DFT results

We ran DFT-PBEsol on MgCa$_2$TeO$_6$ [C2/m] (remark: doubtful) and found that its hole mass (harmonic mean over directions) is 1.801 m_e.

When MnP-type ZrTe is calculated with MACE-MPA-0 (machine-learned potential), the volume is 25 Å³ per atom. Measurements on ZrTe (Pnma) find a volume of 24.20 Å³/atom (293 K, diffraction).

When Ta$_2$Si [I4/mcm] (+2.4% uniaxial strain along [100]) is calculated with DFT-r2SCAN, the volume is 16 Å³ per atom.

When ordered CuGa$_{0.5}$Al$_{0.5}$O$_2$ [P$\bar{6}$m2] is calculated with PET-OMAD-S+D3(BJ) (machine-learned potential), the elastic constant C44 is 25.16 GPa, the Poisson's ratio (Hill average) is 0.341, the longitudinal speed of sound in a polycrystal is 6.706 km/s, the transverse speed of sound in a polycrystal is 3.294 km/s and the elastic Debye temperature is 508.0 K.

We ran rSCAN on HfZnN$_2$ [R$\bar{3}$m] and found that its calculated smallest direct gap is 2.461 eV.

We ran MACE-MPA-0 (machine-learned potential) on AgKO$_2$ [C2/m] and found that its lowest optical phonon at the zone centre (negative if imaginary) is 79.14 cm⁻¹.

When GaB$_2$NP$_2$ [P3m1] is calculated with TASK, the electron effective mass is 0.23 electron masses.

When AuCNS [R3m] is calculated with DFT-r2SCAN, the electron effective mass is 0.53 electron masses.